Computed values

## YSc$_{2}$SnC (space group P4/mmm)
HSE results
volume: 20.0 Å³ per atom

## MnMoO$_{4}$ (space group C2/c)
rVV10 results
remark: not the ground state
volume: 12.1 Å³ per atom
observed: MnMoO4 (C2/m): volume = 14.23 Å³/atom (diffraction)